| Crystal | Symmetry | Case | Theory | Mean atomic volume [A^3/atom] | experiment |
|---|---|---|---|---|---|
| TiCu2Pt | Fm-3m | - | DFT-PBEsol | 13.2 | - |
| hafnium palladium silicide HfPdSi | Pnma, No. 62 | - | PET-OMAD-S (machine-learned potential) | 15.8 | volume 16.05 Å³/atom (diffraction) |
| rock-salt baria | Fm-3m, No. 225 | - | rigid-ion Morse (force field) | 20.8 | - |
| lithium fluoride (LiF) | Fm-3m, No. 225 | +2% uniaxial strain along [001] | DFT-PBEsol | 8.1 | unstrained LiF (Fm-3m): volume 8.17 Å³/atom (diffraction) |